Computed values

tetragonal CuCo$_2$ (I4/mcm, No. 140), at 9 GPa by DFT (PBE) -> calculated band gap 0.00 eV
cubic perovskite MgKF$_3$ by DFT (PBE) -> bulk modulus 67 GPa [experimental value: bulk modulus = 75.6 GPa (perovskite, single crystal, 298 K, adiabatic, ultrasonic pulse)]
tetragonal Co$_2$KSbAs (I4mm, No. 107) by PBE+rVV10L -> density of states within about 0.2 eV of the Fermi level 0.446 states/eV per atom
monoclinic AlInS$_3$ (Cm, No. 8), -3% strain along the [010] axis, no transverse cell relaxation by PBE+D3(BJ) -> mean distance to the nearest neighbour 2.394 Å, shortest distance from In to its first shell of neighbours 2.453 Å, longest distance from In to its first shell of neighbours 2.667 Å
cubic CoSi (Fm$\bar{3}$m, No. 225) by SevenNet-0 (machine-learned potential) -> energy of formation -0.10 eV per atom [experimental value: CoSi (FeSi type, P213): formation enthalpy = -24 kcal/mol]
cubic Li$_4$Ag$_3$InS$_4$ (P$\bar{4}$3m, No. 215) by DFT (PBEsol) -> energy of formation -0.67 eV per atom
ZnCd$_2$Cl$_6$, atomically thin sheet, in-plane ε$_{xx}$ = ε$_{yy}$ = +3.6% by DFT-LDA -> calculated smallest direct gap 3.954 eV
tetragonal YBiO$_2$Te (I4mm, No. 107) by DFT (PBE) -> mean electron mass 0.18 electron masses
monoclinic ZnSiO$_3$ (C2/m, No. 12), -2.25% strain applied along the [010] axis by PET-OMat-S (machine-learned potential) -> volume 9.7 Å³ per atom [experimental value: unstrained ZnSiO3 (C2/c): volume = 11.05 Å³/atom (diffraction)]
hexagonal GaBNP (P$\bar{6}$m2, No. 187) by PET-OMAD-S+D3(BJ) (machine-learned potential) -> energy of formation -0.08 eV per atom
VSeTe, atomically thin sheet, uniaxial Δa/a$_0$ = +3% at fixed transverse dimensions, with a the shortest lattice vector by r2SCAN+rVV10 -> electron affinity 5.22 eV
hexagonal SiO$_2$ (P6$_4$22, No. 181) by DFT-LDA -> volume 13.4 Å³ per atom [experimental value: volume = 13.23 Å³/atom (diffraction)]
B1 CaO by DFT (PBE) -> calculated band gap 3.66 eV [experimental value: band gap = 6.9 eV (direct, from optical data)]
trigonal Mg$_2$CaSb$_2$ (P$\bar{3}$m1, No. 164) by DFT (PBE) -> static permittivity 17.6
orthorhombic SnInAg$_2$ (Cmmm, No. 65) by DFT (r2SCAN) -> volume 21.1 Å³ per atom
CuPt-ordered GaInAs$_2$, +2% (0001) biaxial strain, out-of-plane dimension fixed by DFT (PBE) -> energy relative to the unstrained cell 8.266 meV/atom, mean in-plane stress, positive in tension 2.342 GPa
rhombohedral BiLiTe$_2$ (R$\bar{3}$m, No. 166) by DFT (r2SCAN) -> volume 29.9 Å³ per atom
tetragonal Sc$_4$BaSi$_3$ (P4/mmm, No. 123) by DFT (PBE) -> bulk modulus 59 GPa
tetragonal TiO$_2$ (P4$_2$/nmc, No. 137), at 8 GPa by DFT (PBEsol) -> lattice constant a 3.340 Å, lattice constant c 4.978 Å, density 4.777 g/cm³, mean distance to the nearest neighbour 1.889 Å, mean distance from the Ti site to its 8 nearest neighbours 2.103 Å [experimental value: TiO2 (α) at ambient pressure: density = 4.14 g/cm³]
orthorhombic NbKO$_3$ (Amm2, No. 38), +2% strain along the [100] axis, no transverse cell relaxation by DFT (PBE) -> lowest optical phonon at the zone centre (negative if imaginary) -205.7 cm⁻¹, mean electronic relative permittivity 5.200 [experimental value: unstrained NbKO3 (Amm2): electronic permittivity = 4.5 (single crystal, at 1060 nm, square of refractive index at 1.06 um)]
alpha-PbO2-type SnO$_2$ by DFT (PBEsol) -> volume 12.0 Å³ per atom [experimental value: SnO2 (P42/mnm): volume = 11.91 Å³/atom (diffraction)]
trigonal ZnHgS$_2$ (P3m1, No. 156), P3m1 configuration, 38% heteroatomic pairs by HSE06@PBE -> calculated band gap 1.28 eV
trigonal GeBi$_2$Sb$_2$Te$_7$ (P$\bar{3}$m1, No. 164) by rev-vdW-DF2 -> volume 32.5 Å³ per atom
tetragonal GeGa$_2$Se$_2$Te$_2$ (I$\bar{4}$m2, No. 119), lattice fixed to that of GeSb$_2$Se$_2$Te$_2$ by DFT (PBE) -> density of states within about 0.2 eV of the Fermi level 0.537 states/eV per atom
trigonal Zn$_3$Mg$_3$S$_5$Se (P3m1, No. 156) by HSE06@PBE -> calculated band gap 2.90 eV
rhombohedral ZnCdGe$_2$O$_6$ (R3, No. 146) by DFT (PBE) -> hole mass (harmonic mean over directions) 2.761 m_e
orthorhombic W$_3$ZrSi$_8$ (Amm2, No. 38) by MS2 (remark: doubtful: it includes the strain energy of another functional's geometry) -> energy of formation 0.04 eV per atom
MoWSe$_4$, atomically thin sheet, uniaxial ε = +1.6% along the shortest lattice translation by HSE06@PBE -> calculated band gap 2.03 eV
ScYAl2O6 (R32), at 3 GPa by GLLB-SC -> calculated band gap 7.06 eV
cubic CaVO3 (Pm-3m) by DFT-LDA -> volume 10.3 Å³ per atom
trigonal InAl$_2$Y$_3$N$_6$ (P31m, No. 157) by LAK -> hole mass (harmonic mean over directions) 2.827 m_e
trigonal SnSi$_5$C$_6$ (P3m1, No. 156), +3% strain applied along the [11$\bar{2}$0] axis by SevenNet-l3i5 (machine-learned potential) -> volume 11.6 Å³ per atom